DFT results

* tetragonal Cu$_2$MoSe$_4$ in I$\bar{4}$2m, #121: r2SCAN+rVV10 lattice constant a 5.512 Å, length of lattice vector c 10.73 Å, calculated density 5.488 g/cc, average nearest-neighbor distance 2.376 Å, shortest bond length from Mo to its first coordination sphere 2.365 Å, longest Mo bond length in the first coordination shell 2.365 Å
* Ba2ZnS3 in Pnma, +1.6% biaxial strain in the (001) plane: GW (G0W0 from r2SCAN) calculated bandgap energy 3.24 eV [lab value: unstrained Ba2ZnS3 (Pnma): band gap = 3.18 eV (powder, optical absorption spectrum)]
* cubic CdPtSn in F$\bar{4}$3m, #216, using the MgPtSn cell parameters: SCAN+rVV10 electronic density of states near the Fermi level (within about 0.2 eV) 0.359 states/eV per atom, average v$_F$ 11.57 10⁵ m/s
* hexagonal Au$_2$PbGa$_2$ in P6$_3$/mmc, #194: MACE-MPA-0 (machine-learned potential) K$_0$ 57 GPa
* trigonal Mg$_4$Hg$_4$S$_7$Se in P3m1, #156: HSE06 calculated bandgap energy 1.47 eV
* SrPtO3 in P6322: GW (G0W0 from r2SCAN) calculated bandgap energy 4.11 eV
* monoclinic ScO$_2$ (scandium dioxide) in C2/m, #12, under biaxial strain of -1.2% in the (001) plane: HSE06 atomic volume 10.4 Å3/atom
* CaPt2ZnSi in P4/nmm: PET-OMat-S (machine-learned potential) (remark: without LO-TO splitting) highest phonon wavenumber at q = 0 (without LO–TO splitting) 395 cm^-1
* orthorhombic Pb$_3$O$_4$ (lead(II,IV) oxide) in Pbam, #55, uniaxial strain ∥ [100]: +1%: HSE06 longest O bond length in the first coordination shell 2.493 Å
* orthorhombic Tl$_2$GeClBr$_3$ in Immm, #71: GAM formation energy from the elements -0.93 eV per atom
* monoclinic UIr in P2$_1$/c, #14, uniaxial strain ∥ [010]: +4.5%: CHGNet 0.3.0 (machine-learned potential) strain energy 3.620 meV atom⁻¹, uniaxial tensile stress (negative in compression) 1.264 GPa
* TiPt3Ag2 in Cmmm: r²SCAN calculated density 14.93 g/cc, average nearest-neighbor distance 2.742 Å, lattice constant a 4.085 Å, cell parameter along the b axis 12.20 Å, length of lattice vector c 3.791 Å, mean distance between the silver site and the 12 closest atoms 2.829 Å
* tetragonal Rb$_2$CdPbTe$_4$ in I$\bar{4}$2m, #121: TPSSh calculated bandgap energy 0.70 eV
* orthorhombic PtSn$_4$ in Ccce, #68, uniaxial strain ∥ [100]: +1%: GGA-PBEsol electronic density of states near the Fermi level (within about 0.2 eV) 0.313 states/eV per atom, strain energy 0.848 meV atom⁻¹, uniaxial tensile stress (negative in compression) 1.145 GPa
* rhombohedral COS (carbonyl sulfide) in R3m, #160, pressurized to 4.5 GPa: HSE06+D3 (remark: without LO-TO splitting) highest phonon wavenumber at q = 0 (without LO–TO splitting) 2092 cm^-1 [lab value: COS (R3m): highest zone-centre phonon = 2004 cm⁻¹ (film, 65 K, infrared transmission at normal incidence)]
* rhombohedral CaCuAl$_4$Ge$_2$ in R$\bar{3}$m, #166: r²SCAN lattice constant a 4.108 Å, length of lattice vector c 31.59 Å, calculated density 3.850 g/cc, average nearest-neighbor distance 2.569 Å
* C2H5N3S3 in Cc: evGW0@r2SCAN calculated direct gap E$_g$,dir 4.116 eV
* tetragonal VCrNi$_{12}$In$_2$ in I4/mmm, #139: GGA-PBEsol calculated bandgap energy 0.00 eV
* orthorhombic Zr$_2$P$_2$Te in Immm, #71: PET-OMat-S (machine-learned potential) lowest q = 0 optical phonon frequency ν$_{opt}$ (minus sign if imaginary) 45.13 cm^-1
* trigonal Sn$_4$SSe$_6$Te in P3m1, #156, uniaxial ε_[11$\bar{2}$0] = +4.5%, ε$_⊥$ = 0: rVV10 electronic density of states near the Fermi level (within about 0.4 eV) 0.273 states/eV per atom, strain energy 13.06 meV atom⁻¹, uniaxial tensile stress (negative in compression) 3.166 GPa
* hydrogen bromide phase III, (001) biaxial strain, ε$_∥$ = +2.4%, ε$_⊥$ = 0: MACE-MPA-0+D3(BJ) (machine-learned potential) (remark: doubtful: it relaxed to a cell whose proportions differ from the given one's by over 8%) strain energy 1.161 meV atom⁻¹, average in-plane stress (σ$_{xx}$ + σ$_{yy}$)/2 (tensile > 0) 0.309 GPa
* tetragonal WAs in I4$_1$md, #109: r²SCAN calculated density 13.25 g/cc, average nearest-neighbor distance 2.553 Å, lattice constant a 3.353 Å, length of lattice vector c 11.54 Å, mean distance between the arsenic site and the 6 closest atoms 2.556 Å
* Hf2Se3 in C2/m: HSE12 calculated bandgap energy 0.00 eV
* trigonal Na$_2$ThSb$_2$ in P$\bar{3}$m1, #164: HSEsol calculated bandgap energy 1.14 eV
* cubic Te (tellurium) in Pm$\bar{3}$m, #221, pressurized to 6 GPa: GW (G0W0 from PBEsol) electronic density of states near the Fermi level (within about 0.2 eV) 0.520 states/eV per atom, average v$_F$ 16.33 10⁵ m/s
* monoclinic GeSi$_{13}$ in Cm, #8, uniaxial strain ∥ [010]: -1.6%: GGA-PBEsol (remark: doubtful: the gap is so narrow that the bands may be inverted) CBM effective mass 0.26 m0
* tetragonal Y$_2$Ni$_4$AlSi$_3$ in P$\bar{4}$m2, #115, under biaxial strain of -0.8% in the (001) plane: BEEF-vdW (remark: doubtful) electronic density of states near the Fermi level (within about 0.2 eV) 0.559 states/eV per atom
* monoclinic SrIn$_2$O$_4$ (strontium indate) in C2/m, #12: vdW-DF2 (remark: doubtful: it includes the strain energy of another functional's geometry) formation energy from the elements -2.00 eV per atom
* SiO2 in I41/amd: GGA-PBEsol calculated bandgap energy 6.03 eV [lab value: SiO2 (amorphous): band gap = 9.1 eV]
* C24H28N2O4 in C2/c, at 1 GPa: HSE06+D3(BJ) CBM effective mass 1.48 m0
* orthorhombic K$_2$PdS$_2$ in Cmc2$_1$, #36: GGA-PBEsol atomic volume 24.3 Å3/atom
* monoclinic Ca$_2$SnN$_2$ in C2/m, #12: PET-OMat-S (machine-learned potential) K$_0$ 68 GPa